First-principles data

formula, space group, system, experiment, theory, remark, result
β-Fe2PO5, -, -, "volume = 11.08 Å³/atom (293 K, diffraction)", SCAN+rVV10, not the ground state, volume 11.1 Å³/atom
Ga6PAs5, Cm, -2% biaxial strain in the (010) plane, -, DFT (LDA), -, calculated smallest direct gap 0.629 eV
HfRuNiSi2, "Cccm, orthorhombic", -, -, SevenNet-l3i5 (machine-learned potential), -, shear modulus (Hill average) 44.04 GPa; Young's modulus (Hill average) 122.0 GPa; Poisson's ratio (Hill average) 0.386; longitudinal speed of sound in a polycrystal 5.154 km/s; transverse speed of sound in a polycrystal 2.224 km/s; elastic Debye temperature 305.3 K
CdMoF6, "R-3, rhombohedral", +0.8% biaxial strain in the (0001) plane, -, PET-OMat-S (machine-learned potential), doubtful: it relaxed to a cell whose proportions differ from the given one's by over 8%, "energy relative to the unstrained cell 0.088 meV/atom; mean in-plane stress, positive in tension 0.113 GPa"
Ca3Ni2O6, R-3c, -, -, DFT-PBEsol, -, volume 11.0 Å³/atom
Sn2HgS3, I4/mmm, -, -, HSEsol+SOC, -, calculated band gap 0.00 eV
CoFePdNi, P2/m, -, -, TM, doubtful: it includes the strain energy of another functional's geometry, formation energy 0.02 eV/atom
PdSe, "R-3m, rhombohedral", -, -, RPA@r2SCAN, -, formation energy -0.20 eV/atom